Computed values

## Ba2Cu2HfS5 (C2/m), (010) face, t_film = 7.8 Å
vdW-DF-C09 results
remark: doubtful: it includes the strain energy of another functional's geometry
surface energy γ: 0.80 J m-2

## Ba4CuIrZn2 (P-6m2), (11-20) face, t_film = 11.1 Å
HSEsol results
electron work function: 2.51 eV

## GeNbTa (Pnma), (001) face, t_film = 8.4 Å
HSE03 results
electron work function: 4.30 eV

## Ge3Si2Sn (C2/m), (110) face, 7.9 Å film with H-terminated surfaces
DFT (r2SCAN) results
z_max − z_min of the non-H nuclei in the slab: 6.995 Å
shortest distance between non-H atoms: 2.335 Å

## Ti2NbSb (P4/mmm)
DFT (LDA) results
electronic DOS in a window of about ±0.2 eV centered on the Fermi energy: 0.819 states/eV per atom
mean Fermi velocity ⟨vF⟩: 3.071 10⁵ m/s

## La2AsSb (P63/mmc), neutral Sb vacancy, 32-atom cell
hybrid DFT (HSE06) results
electronic DOS in a window of about ±0.4 eV centered on the Fermi energy: 0.315 states/eV per atom

## Al2B5N7 (Cm), neutral B vacancy (site 1 of 3), 42-atom supercell, referenced to the pure elements
rVV10 results
energy of formation: 7.08 eV

## BaRh2Zn (R-3m)
r2SCAN+SOC results
electronic DOS in a window of about ±0.2 eV centered on the Fermi energy: 0.600 states/eV per atom
mean Fermi velocity ⟨vF⟩: 2.437 10⁵ m/s

## BaBi2Zn2 (I4/mmm)
hybrid DFT (HSE06) results
electronic DOS in a window of about ±0.4 eV centered on the Fermi energy: 0.225 states/eV per atom

## Al5NbTiW (P4/mmm), Zn substitutional on Al (next to 6 Al, 2 Nb, 2 Ti and 2 W), on 1 of 20 sublattice sites
rev-vdW-DF2 results
electronic DOS in a window of about ±0.4 eV centered on the Fermi energy: 0.541 states/eV per atom

## Ni2SiZr (P6_3/mmc), (10-10) face, t_film = 3.4 Å
DFT-PBEsol results
surface energy γ: 2.80 J m-2

## Ta2NbW3 (Cmmm), (010) surface, 6.8 Å film
hybrid DFT (HSE06) results
electron work function: 4.87 eV

## ordered Fr4Hf0.5Zr0.5Te4 (Amm2)
DFT-PBEsol results
mixing enthalpy with respect to I-42m Fr4HfTe4 and I-42m Fr4ZrTe4: 0.021 meV per atom

## A15-type GeV3, Cd substitutional on Ge, on 1 of 8 sublattice sites
DFT-PBEsol results
substitution energy E_sub: 2.77 eV

## Ag3Co2CuSn2 (R-3m), neutral Sn vacancy, 32-atom supercell, referenced to the pure elements
hybrid DFT (HSE06) results
remark: doubtful: it includes the strain energy of another functional's geometry
energy of formation: 0.18 eV

## Mg2La (P63/mmc), neutral Mg vacancy (site 1 of 2), 36-atom cell, La-rich
DFT-PBEsol results
energy of formation: 1.13 eV

## O3SiZn (Pnma), (001) face, t_film = 9.6 Å
hybrid DFT (HSE06) results
calculated minimum vertical band gap: 4.560 eV

## BIr6ScY (F-43m)
DFT (r2SCAN) results
formation enthalpy: -0.75 eV/atom

## Ca2LaY (P4mm)
HSE12s+SOC results
calculated energy band gap: 0.00 eV

## RbKTeBr4I2 (Cm)
hybrid DFT (HSE06) results
mean atomic volume: 40.2 A^3/atom

## Ti5ZnGa2 (I4/mmm)
DFT-PBEsol results
K0: 124 GPa

## In6Pd (P4/mmm), neutral Pd-on-In antisite defect (site 3 of 3), 28-atom supercell, Pd-rich conditions
r2SCAN+D3(BJ)-ATM+SOC results
remark: doubtful: it includes the strain energy of another functional's geometry
energy of formation: -0.70 eV

## Ba5Nb4O15 (P-3m1), Sc substitutional on Nb (3-fold site), on 1 of 4 sublattice sites
DFT (LDA) results
remark: doubtful: it includes the strain energy of another functional's geometry
substitution energy E_sub: 3.85 eV

## Ba2FeNbO6 (Fm-3m)
CAM-B3LYP results
remark: not the ground state
calculated largest energy gap near the Fermi level: 5.712 eV
calculated energy gap between occupied and unoccupied states: 5.712 eV
largest local spin magnetic moment μ_spin: 4.220 μ_B

## Al6CuPt (Pmmm), Cd substitutional on Al (site 1 of 3), on 1 of 24 sublattice sites
TM results
remark: doubtful: the cell isn't fully relaxed
electronic DOS in a window of about ±0.4 eV centered on the Fermi energy: 0.373 states/eV per atom

## CuTi4InSe8 (I-4m2), neutral In-on-Ti antisite, 28-atom cell, from the pure elements
DFT-PBEsol results
energy of formation: 1.95 eV

## Ge3LaPt (I4mm), (100) face, t_film = 6.7 Å
HISS results
electron work function: 4.11 eV

## Ag5BiMg4 (P4/mmm), (110) face, t_film = 4.8 Å
PET-OMat-S (machine-learned potential) results
surface energy γ: 0.65 J m-2

## Ba2CuO8P2, (001) slab, ~13 Å thick
DFT-PBEsol results
remark: not the ground state
electron affinity: 4.53 eV

## Ba2S6Th (P4_2/nmc), (100) face, t_film = 8.2 Å
HISS results
calculated energy band gap: 2.15 eV
observed: bulk Ba2S6Th (P42/nmc): band gap 2.46 eV (optical measurement)

## As6In7Sb (P1), neutral In vacancy (site 1 of 7), supercell size: 28 atoms
DFT (r2SCAN) results
calculated energy gap between occupied and unoccupied states: 0.000 eV

## CaGa4 (I4/mmm), (100) face, t_film = 8.6 Å
DFT (r2SCAN) results
electron work function: 4.04 eV